| formula | symmetry | measured | method | bulk modulus [GPa] |
|---|---|---|---|---|
| geikielite (magnesium titanium trioxide) | - | bulk modulus 161 GPa (single crystal, high-pressure single-crystal X-ray diffraction) | DFT (PBEsol) | 173 |
| TaCu | P6̄m2, #187 | - | DFT (PBEsol) | 177 |